Within AM05, W3MoGe2Si6 (space group Pm) is found to have a N(E) within ~0.4 eV of E_F of 0.156 states/eV per atom.
Within r2SCAN meta-GGA, Nb7Pb (space group I4/mmm, #139) is found to have a N(E) within ~0.2 eV of E_F of 1.127 states/eV per atom.
Within r2SCAN meta-GGA, ZrCo2Sb2 (space group P-3m1) (at 6 GPa) is found to have a lattice parameter a of 4.270 Å, a lattice parameter c of 5.521 Å, a ρ of 8.620 g cm⁻³, a mean NN distance of 2.558 Å, a shortest Sb–neighbor distance in the first coordination shell of 2.509 Å and a longest Sb–neighbour distance in the first coordination sphere of 2.597 Å.
Within SevenNet-0 (machine-learned potential), Hf3Co2Ni3 (space group P-62m) (remark: doubtful: it relaxed to a cell whose proportions differ from the given one's by over 8%; without LO-TO splitting) is found to have a highest-frequency Γ mode without LO–TO splitting of 260 cm⁻¹.
RuCrSb2 (space group Pmc2_1, #26) (spins 90° spiral) was studied in AM05 (remark: doubtful), where its ΔE relative to the FM-initialised state equals 47.66 meV per Cr atom.
Mg4S2I3Br (space group Cm) was studied in rVV10, where its formation enthalpy equals -1.49 eV per atom.
Within SevenNet-0 (machine-learned potential), HfVMo2N4 (space group P3m1, #156) is found to have a cell volume per atom of 10.3 Å³/atom.
thiogallate-type CdAl2Se4 (+1.6% biaxial strain in the (001) plane) was studied in HSE06@PBE, where its calculated direct gap E_g,dir equals 2.861 eV. Measurements on CdAl2Se4 (I-4) find an optical gap of 2.95 eV (assuming a direct transition, at room temperature, by optical transmittance and reflectance, on a single crystal).
Within r2SCAN meta-GGA, La3TiO (space group Pm-3m, #221) is found to have a N(E) within ~0.4 eV of E_F of 1.078 states/eV per atom.
Sr2Ti2Sb2OF2 (space group I4/mmm, #139) (+2% biaxial strain in the (001) plane, other dimensions held) was studied in TPSS, where its N(E) within ~0.2 eV of E_F equals 0.434 states/eV per atom.
ZnIn3AsTe4 (space group P1, #1) was studied in vdW-DF-cx, where its calculated bandgap equals 0.62 eV.
Within PET-MAD-S 1.6 (machine-learned potential), γ-Ba4Ta2O9 (space group P6_3/m, #176) is found to have a cell volume per atom of 17.7 Å³/atom. In experiments on it, the volume is 17.83 Å³/atom (diffraction).